Simulation summary

CaY2InC (P4/mmm)
functional: LDA
density of states within about 0.2 eV of the Fermi level: 1.030 states/eV per atom

PdNi$_{2}$Al$_{3}$ (#123)
functional: GGA-PBEsol
density of states within about 0.2 eV of the Fermi level: 0.388 states/eV per atom
Drude plasma energy (mean over directions): 6.974 eV
Drude plasma energy (in the basal plane): 7.178 eV
Drude plasma energy (along c): 6.548 eV
resistivity times mean free path, ρλ (mean over directions): 8.063 10⁻¹⁶ Ω m²
resistivity times mean free path, ρλ (in the basal plane): 7.485 10⁻¹⁶ Ω m²

orthorhombic nickel germanide, (001) biaxial strain, ε = -1%
functional: GGA-PBEsol
density of states within about 0.2 eV of the Fermi level: 0.319 states/eV per atom
energy relative to the unstrained cell: 1.768 meV/atom
mean in-plane stress, positive in tension: -2.207 GPa

ScAg$_{4}$Al (#216)
functional: HSE
remark: doubtful
density of states within about 0.2 eV of the Fermi level: 0.159 states/eV per atom

B20 PtAl (#198), +2.25% shear deformation between [110] and [001]
functional: LDA
density of states within about 0.2 eV of the Fermi level: 0.199 states/eV per atom
energy relative to the unstrained cell: 1.828 meV/atom
shear stress: 1.819 GPa

Cu3Au-type Mn$_{3}$Ge, +2.4% uniaxial deformation along [001], cell otherwise fixed
functional: HSE
density of states within about 0.2 eV of the Fermi level: 0.567 states/eV per atom
spin polarisation near the Fermi level: -52.47 %
largest spin moment on one atom: 4.363 μB
expt.: unstrained Mn3Ge (Pm-3m): ordered moment = 0.87 μB (powder, for Mn, saturation magnetisation per Mn)

TiHf$_{2}$Ga (#123), lattice fixed to that of TiNb$_{2}$Ga
functional: r²SCAN
density of states within about 0.2 eV of the Fermi level: 1.001 states/eV per atom
Drude plasma energy (mean over directions): 3.911 eV
Drude plasma energy (in the basal plane): 4.006 eV
Drude plasma energy (along c): 3.713 eV
resistivity times mean free path, ρλ (mean over directions): 10.68 10⁻¹⁶ Ω m²
resistivity times mean free path, ρλ (in the basal plane): 10.18 10⁻¹⁶ Ω m²

CaSn2 (Cmcm)
functional: AM05
remark: doubtful
density of states within about 0.2 eV of the Fermi level: 0.606 states/eV per atom

SnGe (F-43m)
functional: LDA
density of states within about 0.2 eV of the Fermi level: 0.042 states/eV per atom

InGaAsBi (P-4m2)
functional: mTASK
density of states within about 0.2 eV of the Fermi level: 0.019 states/eV per atom

molybdenum diphosphide (MoP$_{2}$) (#12)
functional: LDA (VWN)
density of states within about 0.2 eV of the Fermi level: 0.249 states/eV per atom

RhIn$_{6}$ (#123), lattice fixed to that of NiIn$_{6}$
functional: HISS+SOC
density of states within about 0.2 eV of the Fermi level: 0.460 states/eV per atom